Simulation summary

With r²SCAN+rVV10, we obtain for the (101) surface of β-Be(OH)2 an ionization energy of 6.74 eV.
Calculations on NaGd4S5 (space group Immm) with r2SCAN yield an energy of formation of -2.21 eV/atom.
With r2SCAN, we obtain for Na2Al2TeS3 (space group C2) an energy of formation of -1.26 eV/atom.
Calculations on Ca2ZnGa3 (space group Cm) with r2SCAN yield a bulk modulus of 56 GPa.
With r2SCAN, we obtain for CaRu3B2 (space group P6/mmm) (remark: the magnetic order is undecided) a net moment of 0.28 μB/atom.
With PBEsol, we obtain for the (001) surface of VCr2C2 (space group Cmcm) (non-spin-polarized) a surface energy of 2.68 J/m2.
With r²SCAN+rVV10, we obtain for Sc2GeTe (space group R-3m) a bulk modulus of 74 GPa.
With r2SCAN, we obtain for TiPt5Be4 (space group P4/mmm) a volume of 12.1 Å³/atom.
Calculations on ScBr2Cl (space group C2/m) with r²SCAN+rVV10 yield a volume of 29.0 Å³/atom.
With r2SCAN, we obtain for LaHg3 (space group P63/mmc) a net moment of 0.00 μB/atom.
With HSE06, we obtain for ferroelectric LiNbO3 (space group R3c) a net moment of 0.00 μB/atom.
With r²SCAN+rVV10, we obtain for Mo2Te3Se (space group P3m1) a shear modulus of 31 GPa and a Young's modulus of 75 GPa.
With HSE06, we obtain for pyrophyllite dehydroxylate (Al2Si4O11) a calculated least direct gap of 6.11 eV.
With r2SCAN, we obtain for the (101) surface of CaAu (space group Cmcm) a work function of 2.98 eV.
With HSE06, we obtain for BaW2O6(SeO3) (space group P2_1) a calculated least direct gap of 5.18 eV and a calculated band gap with spin-orbit coupling of 5.05 eV.
Calculations on C14 TiZn2 (non-spin-polarized) with r2SCAN yield a volume of 14.6 Å³/atom. Measurements on TiZn2 (P63/mmc) find a volume of 15.19 Å³/atom (diffraction).